DFT results

Within PBEsol ΔSCF, scaled to measurement, BaN₂O₂Si₂ in Pbcn is found to have an estimated energy of Ce³⁺'s lowest 4f-5d absorption of 3.39 eV.

Within r²SCAN+U ΔSCF, scaled to measurement, LaLuO3 in Pnma (site: Lu) is found to have an estimated energy of Ce³⁺'s lowest 4f-5d absorption of 2.46 eV.

Within r²SCAN+U ΔSCF, scaled to measurement, O₆Sr₄Zr in R-3c is found to have an estimated energy of Ce³⁺'s lowest 4f-5d absorption of 2.21 eV.

LaP₂S₆Tl in P2₁/c was studied in r²SCAN+U ΔSCF, scaled to measurement, where its estimated energy of Ce³⁺'s lowest 4f-5d absorption equals 3.28 eV.

Within r²SCAN+U ΔSCF, scaled to measurement, ordered Ba₀.₅Ca₀.₅I₂ in P2/c is found to have an estimated energy of Ce³⁺'s lowest 4f-5d absorption of 3.19 eV.

Within r²SCAN+U ΔSCF, scaled to measurement, rubidium barium phosphate in Pnma is found to have an estimated energy of Ce³⁺'s lowest 4f-5d absorption of 4.18 eV.

Within r²SCAN+U ΔSCF, scaled to measurement, ClGdH₂O₂ in P2₁/m is found to have an estimated energy of Ce³⁺'s lowest 4f-5d absorption of 3.97 eV.

N₄O₃Si₃Y₂ in P-42₁m was studied in PBEsol ΔSCF, scaled to measurement, where its estimated energy of Ce³⁺'s lowest 4f-5d absorption equals 2.84 eV.

InO₆Y₃ in R-3 was studied in PBEsol ΔSCF, scaled to measurement, where its estimated energy of Ce³⁺'s lowest 4f-5d absorption equals 3.19 eV.

BGGS in P1 was studied in PBEsol ΔSCF, scaled to measurement, where its estimated energy of Ce³⁺'s lowest 4f-5d absorption equals 3.75 eV.

Within PBEsol ΔSCF, scaled to measurement, O₅Y₂Zr in P2₁/c is found to have an estimated energy of Ce³⁺'s lowest 4f-5d absorption of 2.91 eV.

Within r²SCAN+U ΔSCF, scaled to measurement, calcite (calcium carbonate) is found to have an estimated energy of Ce³⁺'s lowest 4f-5d absorption of 3.85 eV.